Simulation summary

At the PET-OMat-S+D3(BJ) (machine-learned potential) level, CaAgSeCl (space group R-3m) shows an enthalpy of formation of -1.53 eV per atom.
According to PET-OMAD-S (machine-learned potential), hexagonal Al4GaPt2Si (space group P-6m2) has an enthalpy of formation of -0.36 eV per atom.
At the r²SCAN+SOC level, monoclinic Al4As4GaInN2 (space group Cm) (remark: doubtful: it includes the strain energy of another functional's geometry) shows an enthalpy of formation of -0.42 eV per atom.
According to r2SCAN, tetragonal Ba3BeN2O (space group P4/mmm) has an enthalpy of formation of -1.39 eV per atom.
According to PET-MAD-S 1.6+D3(BJ) (machine-learned potential), KMg4Sb3 (space group P4/mmm) has an enthalpy of formation of -0.62 eV per atom.
According to HSE06, Rb4Au4Se2TeS (space group Imm2) has an enthalpy of formation of -0.81 eV per atom.
According to RPA@r²SCAN, monoclinic BaFS (space group C2/m) has an enthalpy of formation of -2.97 eV per atom.
According to PET-MAD-S 1.6 (machine-learned potential), tetragonal Cl4InK (space group I41/a) has an enthalpy of formation of -1.71 eV per atom.
At the LDA level, PtSnSeS2 (space group C2/m) (remark: doubtful: it includes the strain energy of another functional's geometry) shows an enthalpy of formation of -0.36 eV per atom.
According to PBEsol, monoclinic AlGaInP3 (space group Cc) has an enthalpy of formation of -0.39 eV per atom.
According to HSE06, In2Ge2O7 (space group P21/c) has an enthalpy of formation of -1.68 eV per atom.
At the r2SCAN level, orthorhombic Mo2NbP4Ta (space group Amm2) shows an enthalpy of formation of -0.86 eV per atom.
At the LDA level, cubic AlAuCuZn (space group F-43m) shows an enthalpy of formation of -0.23 eV per atom.
When Ca2N2Zn (I4/mmm) is measured, the formation enthalpy is -379 kJ/mol (298 K, calorimetry). According to r2SCAN, monoclinic Ca2N2Zn (space group C2/m) has an enthalpy of formation of -0.77 eV per atom.
According to PBEsol, monoclinic AgCd2InS4 (space group Cm) has an enthalpy of formation of -0.50 eV per atom.
According to r2SCAN, monoclinic AgBaCuO2 (space group C2/c) has an enthalpy of formation of -1.40 eV per atom.